When Mg2SnSe4 (space group P2/m, #10) is calculated with r²SCAN, the density ρ is 4.87 g/cm3, the energy above the lowest-energy combination of other phases is 30 meV per atom and the cohesion energy is 3.39 eV per atom.

When MgSc2Zr2N5 (space group I4/mmm, #139) is calculated with GGA-PBEsol, the shear modulus is 170 GPa and the Young's modulus (Y) is 407 GPa.

We ran r²SCAN on Ni5PdAl2 (space group P4/mmm) and found that its Young's modulus (Y) is 240 GPa.

When V11Se16 (space group P-1, #2) is calculated with GGA-PBEsol (remark: the magnetic order is undecided), the magnetic moment is 0.05 μ_B/atom.

We ran HSE on Tl2Nb4O11 (space group C2/c, #15) and found that its theoretical energy gap is 3.15 eV.

We ran r2SCAN+rVV10 on Na3(OH)Te (space group R3m) and found that its V/N is 17.9 Å3/atom.

When Li4GaAl3O8 (space group P1, #1) is calculated with r²SCAN, the shear modulus is 59 GPa and the Young's modulus (Y) is 148 GPa.

We ran r²SCAN on CoRh2Zn (space group P4/mmm, #123) and found that its V/N is 13.2 Å3/atom.

We ran r²SCAN on RuIrZn6 (space group Cmcm, #63) and found that its density ρ is 10.55 g/cm3, its cohesion energy is 2.99 eV per atom and its N(E_F) is 0.292 per eV per atom.

We ran r2SCAN+U on Cu2AuV3O12 (space group C2/c, #15) and found that its density ρ is 4.11 g/cm3 and its energy above the lowest-energy combination of other phases is 98 meV per atom.

When Lu2Zn6Th2O6S7 (space group Amm2) is calculated with r²SCAN, the density ρ is 6.18 g/cm3, the energy above the lowest-energy combination of other phases is 49 meV per atom and the cohesion energy is 5.20 eV per atom.

When the (101) surface plane of Ti2Ru4SnGe (space group I41/amd, #141) is calculated with r²SCAN, the surface energy is 2.51 J/m^2.

We ran r2SCAN+rVV10 on Rh2SnTe (space group P21/m, #11) and found that its enthalpy of formation is -0.45 eV per atom.

We ran a learned potential, on a structure that the potential relaxed and DFT didn't on Ca3TaF11 (space group P-1, #2) and found that its volume after relaxation with a machine-learning interatomic potential instead of DFT is 12.43 Å3/atom, its MLIP formation energy (MLIP-relaxed structure, no DFT relaxation) is -3.883 eV per atom and its machine-learned force field energy above the hull of competing phases (MLFF-optimised geometry, not optimised by DFT) is 50 meV per atom.

When NaAg4BiF8 (space group I-4, #82) is calculated with a learned potential, on a structure that the potential relaxed and DFT didn't, the volume after relaxation with a machine-learning interatomic potential instead of DFT is 13.56 Å3/atom, the MLIP formation energy (MLIP-relaxed structure, no DFT relaxation) is -1.682 eV per atom and the machine-learned force field energy above the hull of competing phases (MLFF-optimised geometry, not optimised by DFT) is 20 meV per atom.

Measurements on Li2SnTeO6 (Pnn2) find a band gap of 4.0 eV. When Li2SnTeO6 (space group Pnn2, #34) (atoms: as cut) is calculated with G₀W₀@r2SCAN, the theoretical E_g^QP (G₀W₀) is 5.12 eV.